{"compound": "tetragonal BeCdSe2", "space_group": "#115", "method": "PBEsol on HSE06 bands+SOC", "electron mobility averaged over all directions at 300 K [cm2/V·s]": 482.0, "μe in the basal plane at 300 K [cm2/V·s]": 483.6, "electron mobility along the c axis at 300 K [cm2/V·s]": 478.9, "mean electron mobility in the plane of strain at 300 K [cm2/V·s]": 483.6, "cross-plane electron mobility (normal to the strained plane, 300 K) [cm2/V·s]": 478.9, "Tr(μh)/3 at T = 300 K [cm2/V·s]": 107.5}
{"compound": "tetragonal Ce4Mn4SiGe3", "space_group": "#107", "method": "HISS", "atomic volume [Å^3/atom]": 18.9}
{"compound": "orthorhombic LaIrC2", "space_group": "#63", "method": "HISS", "theoretical band gap Eg [eV]": 0.00}
{"compound": "In2GaAlSe4", "space_group": "C2", "system": "+3% biaxial strain in the (001) plane", "method": "r2SCAN meta-GGA", "remark": "without LO-TO splitting", "maximum zone-center phonon frequency (no LO-TO splitting) [1/cm]": 360}
{"compound": "B2 CoGa", "space_group": "#221", "system": "sheared by +6.75% between the [001] and [110] axes", "method": "HSE06 hybrid DFT", "theoretical band gap Eg [eV]": 0.00}
{"compound": "hexagonal SnPtS2Se2", "space_group": "#187", "method": "optB86b-vdW", "density of states N(E) averaged over approximately EF ± 0.2 eV [states/eV per atom]": 0.461, "Hill-averaged shear modulus GH [GPa]": 12.30, "VRH-averaged elastic modulus E [GPa]": 34.03, "elastic stiffness c11 [GPa]": 94.04, "elastic stiffness c12 [GPa]": 48.67, "elastic stiffness c13 [GPa]": 24.51}
{"compound": "triclinic MgCd3HgO5", "space_group": "#1", "method": "HSE06 hybrid DFT", "hole effective mass (harmonic mean over directions) [m_e]": 0.652}
{"compound": "cubic AsCu3", "space_group": "#221", "system": "at 3 GPa", "method": "r2SCAN meta-GGA", "lattice parameter along the a axis [Å]": 3.681, "density [g/cm³]": 8.842, "mean nearest-neighbor separation [Å]": 2.603, "average of the 12 shortest interatomic distances from the As site [Å]": 2.603, "measured": "AsCu3 (cubic, I-43d) at ambient pressure: density 8 g/cm³"}
{"compound": "tetragonal ZnAl2Se4 (zinc aluminum selenide)", "space_group": "#111", "method": "r2SCAN meta-GGA", "κl,avg (300 K) [W/(m·K)]": 11.70, "300 K lattice thermal conductivity (LTC) transverse to the c axis [W/(m·K)]": 12.97, "phonon thermal conductivity along the c-axis at 300 K [W/(m·K)]": 9.139, "average lattice thermal conductivity of the isotopically pure crystal at 300 K [W/(m·K)]": 12.34}
{"compound": "H3F2", "space_group": "P1", "system": "at 6 GPa", "method": "HSE06+D3(BJ)", "remark": "doubtful: the cell may not be fully relaxed", "lowest q = 0 optical phonon frequency ν_opt (minus sign if imaginary) [1/cm]": -71.32}
{"compound": "Cd3ZnSTe3", "space_group": "R3m", "system": "-3% biaxial strain in the (11-20) plane", "method": "DFT (PBEsol)", "atomic volume [Å^3/atom]": 29.1}
{"compound": "orthorhombic PtGe2 (platinum digermanide)", "space_group": "#58", "system": "-2% (001) biaxial strain", "method": "HSE06 hybrid DFT", "atomic volume [Å^3/atom]": 17.3, "measured": "unstrained PtGe2 (Pnnm): volume 17.39 Å³/atom (diffraction)"}
{"compound": "rhombohedral BeCuP", "space_group": "#166", "method": "PET-OMAD-S (machine-learned potential)", "enthalpy of formation [eV atom⁻¹]": -0.18}
{"compound": "La3AuGa2", "space_group": "P4/mmm", "system": "-2.25% biaxial strain in the (001) plane, other dimensions held", "method": "HSE06 hybrid DFT", "density of states N(E) averaged over approximately EF ± 0.2 eV [states/eV per atom]": 0.704, "strain energy [meV per atom]": 11.78, "mean in-plane stress σ∥ (positive = tensile) [GPa]": -3.110}
{"compound": "cubic LiZrIrSn", "space_group": "#216", "method": "MS2", "enthalpy of formation [eV atom⁻¹]": -0.83}
{"compound": "tetragonal TiSi2C3", "space_group": "#119", "system": "-0.75% [001] uniaxial strain", "method": "r2SCAN meta-GGA", "lattice parameter along the a axis [Å]": 3.158, "c-axis lattice parameter [Å]": 13.51, "density [g/cm³]": 3.452, "mean nearest-neighbor separation [Å]": 1.916, "minimum first-shell distance around Ti [Å]": 2.019, "longest Ti bond length in the first coordination shell [Å]": 2.019}